DFT results

- W (space group Im-3m): EAM (force field) volume per atom 15.8 Å^3/atom [observed: volume 15.85 Å³/atom (diffraction)]
- monoclinic Sr$_3$IrO$_6$ (space group C2/m): DFT-PBEsol volume per atom 14.7 Å^3/atom
- Ag2CuZn3 (space group Cmmm): PET-OMat-S (machine-learned potential) volume per atom 15.1 Å^3/atom
- tetragonal Mn$_5$FeNi$_4$ (space group P4/m): MEAM (force field) (remark: doubtful: it relaxed to a cell whose proportions differ from the given one's by over 8%) volume per atom 12.0 Å^3/atom
- Sr2CrN3 (space group P-1): CHGNet 0.3.0 (machine-learned potential) volume per atom 16.0 Å^3/atom [observed: volume 15.60 Å³/atom (173 K, diffraction)]
- tetragonal YHfIr$_2$ (space group P4/mmm): vdW-DF2 volume per atom 20.3 Å^3/atom
- rhombohedral Y$_8$FeSb$_3$Te$_3$Se (space group R$\bar{3}$m): DFT-PBEsol volume per atom 27.3 Å^3/atom
- trigonal InCdTiCl$_6$ (space group P312): DFT-PBEsol volume per atom 27.7 Å^3/atom
- MoPd4 (space group R-3m): MACE-MPA-0 (machine-learned potential) volume per atom 15.4 Å^3/atom
- Cu3Au-type Pt$_3$In: DFT-PBEsol volume per atom 15.9 Å^3/atom [observed: volume 15.86 Å³/atom (diffraction)]
- tetragonal Pd$_2$CuIn (space group I4/mmm): r2SCAN+SOC volume per atom 15.2 Å^3/atom
- monoclinic In$_5$P$_3$As$_2$ (space group C2): SevenNet-l3i5+D3(BJ) (machine-learned potential) volume per atom 26.8 Å^3/atom
- monoclinic CdZn$_4$S$_4$Te (space group C2): DFT-r2SCAN volume per atom 22.3 Å^3/atom
- tetragonal Co$_3$Al$_2$Si (space group P4/mmm): DFT-r2SCAN volume per atom 11.0 Å^3/atom
- CuNi3V4O14 (space group P1): DFT-PBEsol (remark: doubtful) volume per atom 12.9 Å^3/atom
- orthorhombic Zn$_2$CuAg$_{12}$ (space group Immm): MACE-MPA-0 (machine-learned potential) volume per atom 17.2 Å^3/atom
- tetragonal BeZn$_3$Te$_4$ (space group I$\bar{4}$2m): DFT-r2SCAN volume per atom 27.0 Å^3/atom
- FeSeO4 (space group Pmn21): r2SCAN+rVV10 (remark: not the ground state) volume per atom 11.8 Å^3/atom
- KI (space group Fm-3m): LAK volume per atom 44.0 Å^3/atom [observed: volume 43.78 Å³/atom (diffraction)]
- trigonal TiRu$_3$Al$_2$ (space group P$\bar{3}$m1): DFT-r2SCAN volume per atom 13.7 Å^3/atom
- tetragonal HfPdCu (space group I4mm): PET-OMat-S (machine-learned potential) volume per atom 16.1 Å^3/atom
- HoFe3B2 (space group P6/mmm, No. 191): DFT-PBEsol volume per atom 10.7 Å^3/atom
- cubic Ca$_4$Po$_3$Te (space group Pm$\bar{3}$m): DFT-PBEsol volume per atom 33.0 Å^3/atom
- monoclinic CuI$_2$Cl (space group P2$_1$/m): DFT-PBEsol volume per atom 29.2 Å^3/atom
- Tl2SeSO4F2 (space group Pm, #6): DFT-PBEsol volume per atom 19.1 Å^3/atom
- orthorhombic Ba$_6$Zn$_2$HgIn$_3$ (space group Immm): MACE-MPA-0 (machine-learned potential) volume per atom 37.3 Å^3/atom
- trigonal PtSeS (space group P3m1): rev-vdW-DF2 volume per atom 19.2 Å^3/atom
- monoclinic CuIrS$_2$ (space group C2/m): DFT-HSE06 volume per atom 16.9 Å^3/atom
- orthorhombic Ta$_2$NbP (space group Cmcm): DFT-r2SCAN volume per atom 16.4 Å^3/atom
- tetragonal LaPdSi (space group I4$_1$md): r2SCAN+D3(BJ)-ATM volume per atom 22.2 Å^3/atom
- tetragonal TiNiAl$_5$ (space group P4/mmm): r2SCAN+rVV10 volume per atom 15.1 Å^3/atom
- tetragonal Rb$_2$CdF$_2$Cl$_2$ (space group I4/mmm): r2SCAN+D3(BJ)-ATM volume per atom 23.4 Å^3/atom